Calculated properties

compound & symmetry & system & experiment & functional & calculated widest gap near the Fermi level [eV] & calculated gap between filled and empty levels [eV] \\
\hline
InAlP2 & Pm & - & In0.5Al0.5P (zincblende random alloy, F-43m): smallest direct gap = 2.6 eV (film, low-temperature optical absorption) & DFT-HSE06 & 2.253 & 2.253 \\
HgCd$_{5}$Se$_{3}$Te$_{3}$ & P3m1, No. 156 & neutral Se vacancy (VSe) (site 2 of 3), 36-atom simulation cell & - & HSEsol & 0.603 & 0.603 \\